When BiCuSBr2 [Cmcm] is calculated with optB86b-vdW, the magnetic moment is 0.00 μB/atom.
When orthorhombic perovskite CaVO3 is calculated with HSE06, the band gap by HSE06 is 1.67 eV.
When CoPS [Pca21] is calculated with HSE06, the computed band gap is 2.12 eV. Measurements on CoPS (pyrite-type derivative, tetragonal) find a band gap of 0.4 eV (298 K).
We ran r2SCAN+D4 on SOBr2 [P21/c] and found that its density is 3.22 g/cm³ and its energy above competing phases is 7 meV/atom.
We ran r2SCAN+rVV10 on BeIF [P21/c] and found that its magnetic moment is 0.00 μB/atom.
When Co3Fe2Cl12 [P-31m] is calculated with r2SCAN+U, the volume is 23.5 Å³/atom.
When Mg(ClO4)2 [R-3] is calculated with r2SCAN+rVV10, the formation energy is -0.59 eV/atom. Experiment gives Mg(ClO4)2 (P21/c) a formation enthalpy of -588.3 kJ/mol, or -0.5543 eV/atom (298 K).
When Fe2V4O13 [P-1] is calculated with r2SCAN+U, the formation energy is -2.13 eV/atom.
When Rb2MnVF6 [Fm-3m] is calculated with PBE, the computed band gap is 1.21 eV.
We ran r²SCAN on Au2NbSe2 [Imm2] and found that its volume is 20.8 Å³/atom.
We ran r²SCAN on Li2MgPd3In2 [Pm] and found that its density is 7.46 g/cm³, its energy above competing phases is 38 meV/atom, its cohesive energy is 3.32 eV/atom and its states at Fermi level is 0.33 per eV per atom.
When Li2ZnB2O5 [P1] is calculated with r²SCAN, the density is 3.09 g/cm³, the energy above competing phases is 34 meV/atom and the cohesive energy is 5.46 eV/atom.
We ran r²SCAN on LuCrB4 [Cmmm] (no spin) and found that its bulk modulus is 227 GPa.
When CrI2 [Pmmn] is calculated with PBE, the largest atomic moment is 3.56 μB, the magnetisation is 0.00 T and the lead of parallel spins over the best other order is -21 meV per magnetic atom. When CrI2 (Cmc21) is measured, the ordered moment is 2.95 μB (for Cr, 8 K, time-of-flight neutron powder diffraction).
When Ti2Co3Si [R-3m] is calculated with r²SCAN, the magnetic moment is 0.00 μB/atom.
When Bi3O3(OH)F2 [P1] is calculated with r²SCAN, the volume is 15.4 Å³/atom.